Calculated properties

DFT (PBEsol) predicts that ordered Si₀.₅Sn₀.₅ (C2/m) has an average volume per atom of 27 A^3/atom.
HSE06 hybrid DFT predicts that gallium at the tin position in zinc tin trioxide (C2/m) (16.7% Ga) has a theoretical maximum bandgap in the neighbourhood of the Fermi energy of 2.089 eV, a theoretical E_LUMO − E_HOMO of 0.961 eV, a net μ_spin per cell of 1 μ_B and a maximum atom-resolved spin moment of 0.514 μ_B. As measured, undoped ZnSnO3 (R-3) has a band gap of 3.7 eV (powder, optical absorption).
DFT (PBEsol) gives an ultrathin sheet of germanium monoarsenide (remark: doubtful: it includes the strain energy of another functional's geometry) an enthalpy of formation of 0.0 eV atom⁻¹.
DFT-LDA predicts that a film with its surfaces parallel to the (111) planes of Fe₃Ga (about 8 Å thick, with Ni for the outermost Fe) has a total magnetic moment per atom of 1.1 μ_B/atom.
DFT (PBE) predicts that Te substituting for P (next to 1 Al and 3 In) in In2AlP2Sb (P3m1) (1 in 8) has a density of electronic states g(E) within roughly 0.4 eV on either side of the Fermi level of 0.174 states/eV per atom.
DFT (PBE) gives Sc₂AlGaN₄ (Cm) an average distance d_avg from Al to the 6 nearest atoms of 2.121 Å and an average distance d_avg from Ga to the 6 nearest atoms of 2.193 Å.
DFT (PBE) predicts that Nb substituting for Ta in TaRe (Cmmm) (1 in 16) (remark: doubtful: it includes the strain energy of another functional's geometry) has a substitution energy of 0.1 eV.
MACE-MPA-0 (machine-learned potential) predicts that α-cristobalite silicon(IV) oxide(0 0 1) surface (8.8 Å film) has a surface energy γ of 1.9 J m-2. When SiO2 (phase not stated) is measured, the mean surface energy is 0.307 J/m² (silica).